First-principles data

Experimentally, BaCrF6 (R-3m) at ambient pressure has a volume of 13.83 Å³/atom (diffraction). r2SCAN gives rhombohedral BaCrF₆ in R3̄m, rhombohedral (at p = 4 GPa) a volume of 13.1 Å³/atom.
PET-MAD-S 1.6 (machine-learned potential) gives rhombohedral La₄Sc in R3̄m, rhombohedral (at p = 2 GPa) a volume of 31.7 Å³/atom.
r2SCAN gives Ca3SnF2 in Cmcm a unit-cell edge length a of 8.975 Å, a unit cell dimension b of 11.61 Å, a unit-cell parameter c of 5.263 Å, a calculated density of 3.353 g cm⁻³ and a ⟨dNN⟩ of 2.456 Å.
PBEsol gives orthorhombic SnSi₃O₈ in Cmmm, orthorhombic a Debye characteristic temperature from elastic data of 892.2 K.
Experiment gives BeO (P63mc) a cohesive energy of 269 kcal/mol (298 K). AFQMC predicts that BeO in F-43m has a cohesive energy Ec of 6.166 eV atom⁻¹.
r2SCAN predicts that tetragonal SrCa₂LiN in P4/mmm, tetragonal has an electrical resistivity at 300 K of 21.3 μΩ cm.
r2SCAN predicts that hexagonal SrPdP in P6₃/mmc, hexagonal has a softest optical mode frequency at q = 0 (negative if unstable) of 74.04 1/cm.
r2SCAN gives rhombohedral V₃N₂ in R3̄c, rhombohedral an electronic density of states near the Fermi level (within about 0.2 eV) of 0.690 states/eV per atom.
PBEsol gives tetragonal Y₂TiNbGe₂ in P4̄m2, tetragonal a volume of 20.4 Å³/atom.
PBE0+SOC predicts that rhombohedral BeZn₄Se₅ in R3m, rhombohedral has a calculated min. direct gap of 3.248 eV.
r2SCAN gives orthorhombic HfTiGe in Ima2, orthorhombic a calculated density of 9.324 g cm⁻³, a ⟨dNN⟩ of 2.687 Å, a unit-cell edge length a of 5.179 Å, a unit cell dimension b of 6.424 Å, a unit-cell parameter c of 6.401 Å and an average nearest-neighbor distance around Hf (CN = 15) of 3.124 Å.
N12 gives KCaIrH6 in F-43m a total (electronic + ionic) dielectric constant of 10.5.
PET-MAD-S 1.6 (machine-learned potential) gives CaCu2SeS in C2/m a speed of sound (shear waves, polycrystal) of 2.581 km s⁻¹ and a Debye characteristic temperature from elastic data of 325.4 K.
r2SCAN gives Ta2NbCo6Ga3 in Immm an average nearest-neighbor distance around Nb (CN = 8) of 2.567 Å.
PBEsol predicts that tetragonal MgGa₂Ge in P4/mmm, tetragonal has a unit-cell edge length a of 4.125 Å, a unit-cell parameter c of 4.232 Å, a calculated density of 5.450 g cm⁻³ and a ⟨dNN⟩ of 2.917 Å.
SevenNet-0 (machine-learned potential) predicts that tetragonal CaLa₂Li₃ in P4/mmm, tetragonal has a Voigt–Reuss–Hill shear modulus of 10.35 GPa, a polycrystalline Young's modulus (Hill) of 27.18 GPa, a second-order elastic constant C11 of 35.34 GPa, a second-order elastic constant C12 of 21.49 GPa, a second-order elastic constant C13 of 19.24 GPa and a second-order elastic constant C33 of 28.71 GPa.